Computed values

According to LDA, a neutral Te vacancy (site 6 of 7) in Cd3Zn4Te7 (R3m, no. 160) (42-atom supercell, referenced to the pure elements) (remark: doubtful: it includes the strain energy of another functional's geometry) has a defect formation enthalpy ΔHf of 2.89 eV.
According to HISS+SOC, a 2D slab of Ga3TeSeS (remark: doubtful) has an ionization potential of 5.84 eV.
According to vdW-DF2, ZrRhGe (Pnma, no. 62) has a density of states N(E) averaged over approximately EF ± 0.4 eV of 0.659 states/eV per atom.
According to PBEsol, P substituting for Fe in LiLa2FeO6 (R-3) (1 in 4) (remark: not the ground state) has a substitution energy of -3.76 eV.
At the PBEsol+SOC level, the (11-20) face of CoPt2Pd (R-3m, no. 166) (4.1 Å thick film) shows a WF of 5.03 eV.
At the BEEF-vdW level, a neutral Se vacancy (site 1 of 5) in a sheet of Hf2TaSSe5 (27-atom cell) shows a WF of 5.12 eV.
At the DD-r²SCANH level, Hg substituting for Zn in CsAuZnTe2 (C2/m) (1 in 6) shows a calculated maximum bandgap in the neighbourhood of the Fermi energy of 2.279 eV and a calculated E_LUMO − E_HOMO of 2.279 eV.
At the PBEsol level, a neutral Rh vacancy in LaRhPdSbAs (P4/nmm, no. 129) (30-atom supercell, referenced to the pure elements) shows a defect formation enthalpy ΔHf of 1.46 eV.
At the r²SCAN+D3(BJ)-ATM level, a neutral N vacancy (site 6 of 6) in YSc4InN6 (P3m1) (36-atom cell, from the pure elements) shows a defect formation enthalpy ΔHf of 2.34 eV.
At the r²SCAN level, In5Ga2N7 (I-4m2, no. 119) shows a calculated maximum bandgap in the neighbourhood of the Fermi energy of 0.224 eV and a calculated E_LUMO − E_HOMO of 0.224 eV.
According to HSE06, the (110) face of Sn3Te (P4/mmm, no. 123) (6.1 Å thick film) (remark: doubtful) has a density of states N(E) averaged over approximately EF ± 0.2 eV of 0.453 states/eV per atom.
At the optB88-vdW level, a 2D slab of W2N3 (P63/mmc, no. 194) (3 monolayers) shows a WF of 7.22 eV.
At the HSE06 level, the (11-20) face of BaYPt2P2 (P-3m1, no. 164) (6.2 Å thick film) shows a density of states N(E) averaged over approximately EF ± 0.2 eV of 0.512 states/eV per atom.
Measurements on BeO (P63mc) find a volume of 6.90 Å³/atom (diffraction). According to PET-OMAD-S (machine-learned potential), BeO (P63/m, no. 176) has a cell volume per atom of 8.1 Å³/atom.
According to r²SCAN, the (110) face of Zr4CN3 (P4/mmm, no. 123) (4.6 Å thick film) has a density of states N(E) averaged over approximately EF ± 0.2 eV of 0.458 states/eV per atom.
At the rMS-RPBEl level, Hg substituting for Sb in CrSbSe3 (Pnma) (1 in 8) shows a cell spin magnetic moment of 23 Bohr magnetons and a largest single-site spin moment (m_max) of 3.105 Bohr magnetons.
According to r²SCAN, an As-for-Se substitution in Zn3Se2Te (Imm2, no. 44) (1-in-10 replacement) has a cell parameter a of 4.096 Å, a lattice parameter b of 12.33 Å, a c-axis lattice parameter of 5.825 Å, a mean dopant-site bond length (CN = 4) of 2.392 Å and an atomic volume change ΔΩ/Ω0 of -0.278 %.
According to LDA, the (100) face of Ca2MgRh2 (P4/mbm, no. 127) (13.9 Å thick film) has a density of states N(E) averaged over approximately EF ± 0.2 eV of 0.420 states/eV per atom.
At the PBEsol+DMFT level, the (100) face of TiPt7 (I4/mmm, no. 139) (3.9 Å thick film) shows a maximum dynamically screened moment of a d shell in the paramagnetic state of 0.031 Bohr magnetons, a largest instantaneous d-electron local moment of 1.534 Bohr magnetons and a quasiparticle mass enhancement factor m*/mb of 1.010.
At the MGGAC level, K2RbTlCd2Si2S8 (P222) (remark: doubtful) shows a me* of 0.54 m0.
At the r²SCAN level, Ir4Ag2Rh (Cmcm, no. 63) shows a cell volume per atom of 15.0 Å³/atom.
According to r²SCAN+SOC, a Mo-for-Rh substitution in VRh3 (Pm-3m, no. 221) (1-in-24 replacement) has a substitution energy of 0.68 eV.
According to HSE06, neutral Ca on the Al site (site 3 of 3) in Ca2Pt3PdAl4 (P-4m2, no. 115) (30-atom simulation cell) has a density of states N(E) averaged over approximately EF ± 0.4 eV of 0.361 states/eV per atom.
At the r²SCAN+rVV10 level, a neutral P vacancy in BaCuPS4 (I-4, no. 82) (28-atom simulation cell) shows a cell spin magnetic moment of 1 Bohr magnetons and a largest single-site spin moment (m_max) of 0.222 Bohr magnetons.
At the r²SCAN level, a Li-for-Cu substitution in CoCuAl (F-43m, no. 216) (1-in-16 replacement) (remark: doubtful: the cells may be in different spin or electronic states, so their differences needn't come from the stated change) shows a substitution energy of -3.58 eV.
At the r²SCAN+rVV10 level, a neutral Sc vacancy (next to 1 Co, 4 Pd, 6 Sc and 3 Zn) in Sc4CoPd2Zn (R-3m, no. 166) (32-atom simulation cell) shows a density of states N(E) averaged over approximately EF ± 0.4 eV of 0.558 states/eV per atom.
At the HSE06 level, NiAgCuAl4 (Pm, no. 6) shows a density of states N(E) averaged over approximately EF ± 0.4 eV of 0.263 states/eV per atom and an Ag2CuAl4–Ni2CuAl4 mixing energy (R3m endmembers as reference) of 35.60 meV per atom.
According to r²SCAN, a Sc-for-Zn substitution (site 2 of 3) in 6H-ZnS (1-in-18 replacement) has a cell parameter a of 3.834 Å, a c-axis lattice parameter of 18.77 Å, a mean dopant-site bond length (CN = 4) of 2.493 Å and an atomic volume change ΔΩ/Ω0 of 1.934 %.
At the PBEsol level, the (100) surface of Sr2CeO4 (Pbam) (15.2 Å film) shows an ionization potential of 4.99 eV.
According to r²SCAN, a neutral O vacancy (5-fold site) in Mg6GaO8 (Fm-3m, no. 225) (30-atom supercell, referenced to the pure elements) (remark: doubtful) has a defect formation enthalpy ΔHf of 0.55 eV.
According to HSE06, the (010) face of Ta2W2C3Si (C2/m, no. 12) (7.7 Å thick film) has a density of states N(E) averaged over approximately EF ± 0.2 eV of 0.288 states/eV per atom.
According to PET-OMAD-S (machine-learned potential), a neutral Sc vacancy (next to 8 Pd and 6 Sc) in Sc4Pd3Zn (P4/mmm) (32-atom cell, from the pure elements) has a defect formation enthalpy ΔHf of 2.38 eV.